First-principles data

- monoclinic NbBiO₄ (010) (C2/c, #15), 5.6 Å thick film: HISS+SOC calculated direct band gap 4.437 eV; vs lab value: NbBiO4 (P-1): optical gap = 3.36 eV (at an unstated temperature, by diffuse reflectance, on a polycrystal)